| Formula | Space group | experiment | Method | Volume per atom [Å^3/atom] |
|---|---|---|---|---|
| monoclinic Cu2GeS3 | No. 9 | - | r2SCAN meta-GGA | 18.3 |
| Cd2SiO4 | No. 121 | - | r2SCAN meta-GGA | 15.3 |
| monoclinic Zn3(BO3)2 | - | volume = 11.16 Å³/atom (diffraction) | r2SCAN meta-GGA | 11.1 |
| K2HgO2 | No. 139 | volume = 21.42 Å³/atom (diffraction) | HSE06 hybrid DFT | 21.8 |